First-principles data

With DFT (r2SCAN), we obtain for ilmenite-type magnesium titanate an average volume per atom of 10 Å^3/atom. Experiment gives it a volume of 10.25 Å³/atom (diffraction). Calculations on monoclinic Cd1 Cl4 Sn1 in C2/m, monoclinic with DFT (LDA) yield an average volume per atom of 25 Å^3/atom. With DFT (r2SCAN), we obtain for monoclinic ordered CdSe0.2Te0.8 in Cm, monoclinic an average volume per atom of 34 Å^3/atom. Calculations on tetragonal C1 Si5 in I-4m2, tetragonal with PET-OMAD-S (machine-learned potential) yield an average volume per atom of 16 Å^3/atom.